Calculated properties

InGa₃Se₄ in P3m1; SevenNet-l3i5+D3(BJ) (machine-learned potential); elastic constant C44: 6.52 GPa; Poisson's ratio (Hill average): 0.315
Sc₄GaAlAs₆ in P3m1; MACE-MPA-0 (machine-learned potential); elastic constant C44: 11.22 GPa
Ag₂TaNbO₆ in R3̄; MACE-MPA-0+D3(BJ) (machine-learned potential); elastic constant C44: 63.54 GPa; Poisson's ratio (Hill average): 0.330; longitudinal speed of sound in a polycrystal: 5.870 km/s; transverse speed of sound in a polycrystal: 2.954 km/s; elastic Debye temperature: 427.1 K
LuInGa₂O₆ in P3̄m1; SevenNet-0+D3(BJ) (machine-learned potential); elastic constant C44: 87.83 GPa; Poisson's ratio (Hill average): 0.324; longitudinal speed of sound in a polycrystal: 5.964 km/s; transverse speed of sound in a polycrystal: 3.043 km/s; elastic Debye temperature: 445.2 K
TaVC₂ in P6₃mc; PET-MAD-S 1.6 (machine-learned potential) (remark: doubtful: the cell is unstable against strain in DFT); elastic constant C44: 93.62 GPa
Ca₂Cd₃Si in R3̄m; PET-OMAD-S (machine-learned potential); elastic constant C44: 27.39 GPa
Al₄B₄Sb₅As₃ in P3m1; MACE-MPA-0 (machine-learned potential); elastic constant C44: 28.23 GPa; Poisson's ratio (Hill average): 0.318; Vickers hardness (empirical estimate): 4.639 GPa; longitudinal speed of sound in a polycrystal: 4.944 km/s; transverse speed of sound in a polycrystal: 2.557 km/s; elastic Debye temperature: 305.3 K
YGa2AlO6 in R3; SevenNet-l3i5 (machine-learned potential); elastic constant C44: 63.65 GPa; Poisson's ratio (Hill average): 0.320; longitudinal speed of sound in a polycrystal: 6.848 km/s; transverse speed of sound in a polycrystal: 3.523 km/s; elastic Debye temperature: 530.7 K
NiRu in P4/mmm; MACE-MPA-0 (machine-learned potential); elastic constant C44: 159.8 GPa; Poisson's ratio (Hill average): 0.307; longitudinal speed of sound in a polycrystal: 6.152 km/s; transverse speed of sound in a polycrystal: 3.243 km/s; elastic Debye temperature: 465.7 K
Cs₃AgO in P6₃/mmc; MACE-MPA-0+D3(BJ) (machine-learned potential); elastic constant C44: 8.37 GPa; Poisson's ratio (Hill average): 0.197; longitudinal speed of sound in a polycrystal: 2.294 km/s; transverse speed of sound in a polycrystal: 1.408 km/s; elastic Debye temperature: 137.8 K
NbC in P6₃/mmc; PET-OMAD-S (machine-learned potential); elastic constant C44: 112.1 GPa; Poisson's ratio (Hill average): 0.278; longitudinal speed of sound in a polycrystal: 7.785 km/s; transverse speed of sound in a polycrystal: 4.314 km/s; elastic Debye temperature: 644.4 K [experimental value: NbC (Fm-3m): Poisson's ratio 0.22 (298 K), Debye temperature 790 K (calorimetric, T³ term of the low-temperature heat capacity)]
TaNbWC₃ in I4mm; PET-OMat-S (machine-learned potential); elastic constant C44: 130.9 GPa; Poisson's ratio (Hill average): 0.269; longitudinal speed of sound in a polycrystal: 6.578 km/s; transverse speed of sound in a polycrystal: 3.700 km/s; elastic Debye temperature: 550.2 K